Within r2SCAN meta-GGA, Ta₃SiN (Cmcm) is found to have a bulk modulus of 266 GPa.

Within r²SCAN+rVV10, the (001) face of Ag₂CdGeTe₄ (I4̄) (remark: may be polar) is found to have a surface energy of 0.50 J/m².

Experiment gives MgTa2O6 (P42/mnm) a bulk modulus of 205.8 GPa (powder, high-pressure synchrotron X-ray diffraction). Within r2SCAN meta-GGA, MgTa₂O₆ (P4₂/mnm) is found to have a bulk modulus of 195 GPa.

Within r2SCAN meta-GGA, the (101̄) face of GePN₃ (P2₁) is found to have a surface energy of 1.36 J/m².

Cu₂MgSiTe₄ (I4̄2m) was studied in r²SCAN+rVV10, where its density equals 5.23 g/cm³, its energy above competing phases equals 25 meV/atom and its cohesive energy equals 3.43 eV/atom.

Cu₂MgSiS₄ (Pmn2₁) was studied in derived from AMSET without the carriers' screening of phonons (r²SCAN's bands fitted to HSE06's, with spin-orbit coupling), and from the phonons' Boltzmann equation (r²SCAN), where its peak figure of merit with holes at 900 K for the lattice scaled from 300 K equals 0.423.

The (100) face of TiSi (Fm3̄m) was studied in r2SCAN meta-GGA, where its work function equals 4.62 eV.

Within strained cells' levels (r²SCAN, without spin-orbit coupling), LiAlTe2 (I-42d) is found to have an electrons' deformation potential of 2.5 eV.